{"formula": "rubidium pentafluoroaluminate (Rb2AlF5)", "sg": "#123", "xc": "HSE06", "theoretical bandgap energy [eV]": 8.45}
{"formula": "C49 titanium disilicide", "experimental value": "band gap 0 eV (C49, metallic, no gap)", "xc": "PBE", "theoretical bandgap energy [eV]": 0.00}
{"formula": "SnGe2As3", "sg": "#12", "xc": "optB86b-vdW", "theoretical bandgap energy [eV]": 0.12}
{"formula": "CaCd2AsP", "sg": "P-3m1", "xc": "HSEsol", "theoretical bandgap energy [eV]": 1.20}
{"formula": "AgGaSiSe4", "sg": "#82", "experimental value": "AgGaSiSe4 (orthorhombic): band gap 2.33 eV (300 K)", "xc": "HSE06", "theoretical bandgap energy [eV]": 2.80}
{"formula": "Ca3Y4Te5Br8", "sg": "C2/m", "xc": "r2SCAN", "theoretical bandgap energy [eV]": 1.31}
{"formula": "orthorhombic sodium tantalate", "sg": "#62", "experimental value": "band gap 4.0 eV (perovskite, powder, diffuse reflectance)", "xc": "r2SCAN", "theoretical bandgap energy [eV]": 3.23}
{"formula": "molybdenum trichloride (MoCl3)", "sg": "#2", "xc": "r2SCAN+rVV10", "theoretical bandgap energy [eV]": 2.08}
{"formula": "MgCo(TeO3)2", "sg": "#26", "xc": "r2SCAN+U", "theoretical bandgap energy [eV]": 3.29}
{"formula": "Co2SbTe", "sg": "#187", "xc": "r2SCAN", "theoretical bandgap energy [eV]": 0.00}
{"formula": "SrGeF4", "sg": "#63", "xc": "DD-r2SCANH with spin-orbit coupling", "theoretical bandgap energy [eV]": 7.22}
{"formula": "BaSrS4", "sg": "#13", "xc": "HSE06", "theoretical bandgap energy [eV]": 2.60}
{"formula": "BaCu2Se2", "sg": "I4/mmm", "experimental value": "BaCu2Se2 (Pnma): band gap 1.63 eV (diffuse reflectance)", "xc": "HSE06", "theoretical bandgap energy [eV]": 1.22}
{"formula": "sodium tetrafluoroaurate (NaAuF4)", "sg": "#124", "xc": "HSE06", "theoretical bandgap energy [eV]": 4.08}
{"formula": "Sr3PBr3", "sg": "Pm-3m", "xc": "DD-RSH-CAM with spin-orbit coupling", "theoretical bandgap energy [eV]": 3.03}
{"formula": "cobalt dioxide (CoO2)", "sg": "#58", "xc": "r2SCAN+rVV10", "theoretical bandgap energy [eV]": 0.00}
{"formula": "NaAu3Se2", "sg": "#12", "xc": "HSE06", "theoretical bandgap energy [eV]": 2.46}
{"formula": "Na2NiP2", "sg": "#63", "xc": "HSE06", "theoretical bandgap energy [eV]": 1.02}
{"formula": "ScCoIr2B2", "sg": "Cmmm", "xc": "r2SCAN", "theoretical bandgap energy [eV]": 0.00}
{"formula": "actinium oxyfluoride (AcOF)", "sg": "#166", "xc": "HSE06", "theoretical bandgap energy [eV]": 5.35}
{"formula": "Cs2SmSc2SbO8", "sg": "#2", "xc": "r2SCAN", "remark": "4f levels left out", "theoretical bandgap energy [eV]": 3.66}
{"formula": "TaMnGe", "sg": "#62", "xc": "r2SCAN", "theoretical bandgap energy [eV]": 0.00}
{"formula": "Ba2Ag2BiSb", "sg": "#187", "xc": "HSE06", "theoretical bandgap energy [eV]": 0.35}
{"formula": "AlNbSe4Br4", "sg": "#2", "xc": "HSE06", "theoretical bandgap energy [eV]": 0.34}
{"formula": "PdPt2Cl6", "sg": "#12", "xc": "HSE06 with spin-orbit coupling", "theoretical bandgap energy [eV]": 1.74}
{"formula": "Rb2MnF5", "sg": "P4/mmm", "xc": "HSE06", "theoretical bandgap energy [eV]": 4.10}
{"formula": "Cu3Co2ScO8", "sg": "#166", "xc": "r2SCAN", "theoretical bandgap energy [eV]": 0.00}
{"formula": "TlBO3", "sg": "#167", "xc": "r2SCAN", "theoretical bandgap energy [eV]": 1.19}
{"formula": "AgBaF4", "sg": "#140", "xc": "HSE06", "theoretical bandgap energy [eV]": 3.08}
{"formula": "V4GaSiSb2", "sg": "#140", "xc": "r2SCAN", "theoretical bandgap energy [eV]": 0.00}
{"formula": "ScAuGe", "sg": "#216", "xc": "r2SCAN", "theoretical bandgap energy [eV]": 0.39}
{"formula": "ScHfBr4F2", "sg": "#65", "xc": "r2SCAN+rVV10", "theoretical bandgap energy [eV]": 0.11}